DFT results

vdW-DF2 gives monoclinic Li₃NiH₆ (C2/m) (cell parameters taken from Li₃RhH₆) a density of electronic states g(E) within roughly 0.2 eV on either side of the Fermi level of 0.270 states/eV per atom.

DFT-HSE06 predicts that tetragonal Cd₂GeSiAs₄ (I-42m) has a density of electronic states g(E) within roughly 0.2 eV on either side of the Fermi level of 0.033 states/eV per atom.

PET-MAD-S 1.6 (machine-learned potential) predicts that Rb2CaMgSb2 (Ima2) has an isotropic aggregate VS of 1.889 km s⁻¹ and a ΘD (elastic) of 186.8 K.

DFT-HSE06 gives rhombohedral Rb₂FeSe₂O₆ (R-3m) a magnetic moment per atom of 0.36 μB/atom.

OFR2 gives Cu2SnGeO6 (Pmm2) a density of electronic states g(E) within roughly 0.2 eV on either side of the Fermi level of 0.457 states/eV per atom.

DFT-PBEsol predicts that rhombohedral KIn₂TiCl₆ (R3) has a density of electronic states g(E) within roughly 0.2 eV on either side of the Fermi level of 0.695 states/eV per atom, a spin polarization around the Fermi energy of 100 % and a largest single-site spin moment (m_max) of 0.870 μB.

DD-RSH-CAM predicts that C2H6N10O2 (P-1) has a theoretical E_gap of 6.27 eV.

DFT (LDA) gives tetragonal SnTiSe₄ (P-42c) a density of electronic states g(E) within roughly 0.4 eV on either side of the Fermi level of 0.260 states/eV per atom.

TM gives B-ditantalum pentoxide (C2/c) (uniaxial strain ∥ [100]: +0.75%) a volume per atom of 12.0 Å³ per atom. In the lab, unstrained Ta2O5 (Pmmm) shows a volume of 12.73 Å³/atom (diffraction).

DFT (LDA) predicts that rhombohedral SnPbAs₂ (R3m) (remark: without LO-TO splitting) has a highest Γ-point phonon frequency of 154 1/cm.

PBEsol+DMFT predicts that MnPd4 (P-1) (-0.5% uniaxial strain along [010]) has a largest long-lived d-shell local moment in the paramagnetic state of 4.142 μB and a largest instantaneous d-shell moment m_inst of 4.214 μB.

PET-OMat-S (machine-learned potential) gives BaMgC2N4 (R-3m) (remark: without LO-TO splitting) a highest Γ-point phonon frequency of 2263 1/cm.

PET-OMAD-S+D3(BJ) (machine-learned potential) predicts that TiSnPtS6 (R3) (+2% biaxial strain in the (0001) plane) (remark: doubtful: it relaxed to a cell whose proportions differ from the given one's by over 8%) has a volume per atom of 18.7 Å³ per atom.

HSE06+D3 gives monoclinic CCl₃F₃Ge (C2/m) a volume per atom of 22.9 Å³ per atom.

DD-r2SCANH gives orthorhombic lithium trisilicate (Pbcm) (+1.6% strain along [100], no Poisson relaxation) a theoretical minimum direct energy gap of 9.854 eV.

r2SCAN+rVV10 gives monoclinic C₁₄H₂₄N₂NiO₁₅P₄ (C2/c) a largest single-site spin moment (m_max) of 1.685 μB.